Calculated properties

Task: estimate the DFT-r2SCAN result for Rh4Pt4B (space group I4/mmm, tetragonal).
Answer: enthalpy of formation -0.07 eV per atom

Task: estimate the DFT-PBE result for Gd2Ir3Ga (space group R-3m, rhombohedral).
Answer: enthalpy of formation -0.80 eV per atom

Q: What does DFT-r2SCAN give for Mn5Fe2S8 (space group P-42m, tetragonal)?
A: The enthalpy of formation is -0.90 eV per atom.

Q: What does DFT-HSE06 give for CdSiP2 (space group I-42d)?
A: The enthalpy of formation is -0.27 eV per atom.
As measured, it has a formation enthalpy of -108.8 kJ/mol.

Task: estimate the HSE06+D3 result for BiCuOS (space group P4/nmm).
Answer: enthalpy of formation -0.78 eV per atom

Q: What does DFT-r2SCAN give for Ca2ZnN2 (space group I4/mmm)?
A: The enthalpy of formation is -0.87 eV per atom.
When it is measured, the formation enthalpy is -379 kJ/mol (298 K, calorimetry).

Task: estimate the r²SCAN+rVV10 result for KRh3Te3 (space group P31m, trigonal).
Answer: enthalpy of formation -0.35 eV per atom

Task: estimate the r²SCAN+rVV10 result for Zn4TeS3 (space group P-43m, cubic).
Answer: enthalpy of formation -0.81 eV per atom

Task: estimate the DFT-r2SCAN result for Nb3Fe3Be2B (space group P-62m).
Answer: enthalpy of formation -0.24 eV per atom

Task: estimate the r²SCAN+rVV10 result for niobium tetraiodide (space group Cmc21, orthorhombic).
Answer: enthalpy of formation -0.57 eV per atom
As measured, it has a formation enthalpy of -260 kJ/mol.

Q: What does DFT-PBE give for perovskite gadolinium chromite?
A: The enthalpy of formation is -2.76 eV per atom.

Task: estimate the DFT-r2SCAN result for Ba2PbSnO6 (space group Fm-3m, cubic).
Answer: enthalpy of formation -2.18 eV per atom

Q: What does HSEsol give for CuCdBS3 (space group Cc, monoclinic)?
A: The enthalpy of formation is -0.55 eV per atom.

Q: What does r²SCAN0 give for BeCl2 (space group Pn-3m)?
A: The enthalpy of formation is -1.65 eV per atom.
Measurements on BeCl2 (phase not stated) find a formation enthalpy of -502 kJ/mol (298 K).

Task: estimate the r²SCAN+U+rVV10 result for Cs2AgMnCl6 (space group P4/mmm).
Answer: enthalpy of formation -1.66 eV per atom

Q: What does DFT-r2SCAN give for ZrTiTaB6 (space group P63/mmc, hexagonal)?
A: The enthalpy of formation is -0.96 eV per atom.

Q: What does r²SCAN+U+rVV10 give for LiVMoCl6 (space group P312)?
A: The enthalpy of formation is -1.50 eV per atom.

Task: estimate the DFT-r2SCAN result for titanium tetrafluoride (space group I-4, tetragonal).
Answer: enthalpy of formation -3.60 eV per atom
Experiment gives TiF4 (amorphous) a formation enthalpy of -1649.3 kJ/mol (298 K).

Q: What does r²SCAN+rVV10 give for Ba5Tl2Pb (space group I4/mcm, tetragonal)?
A: The enthalpy of formation is -0.54 eV per atom.

Q: What does DFT-r2SCAN give for RuSb2Te (space group Immm, orthorhombic)?
A: The enthalpy of formation is -0.26 eV per atom.

Task: estimate the DFT-r2SCAN result for Sr2FeOsO6 (space group P21/c, monoclinic).
Answer: enthalpy of formation -2.24 eV per atom

Task: estimate the DFT-PBE result for Sc2Ni3Si (space group P63/mmc, hexagonal).
Answer: enthalpy of formation -0.74 eV per atom

Task: estimate the DFT-r2SCAN result for CaFe2S4 (space group P21/c).
Answer: enthalpy of formation -1.05 eV per atom

Task: estimate the DFT-r2SCAN result for Mg3Hf2Nb2S8 (space group Cm, monoclinic).
Answer: enthalpy of formation -1.52 eV per atom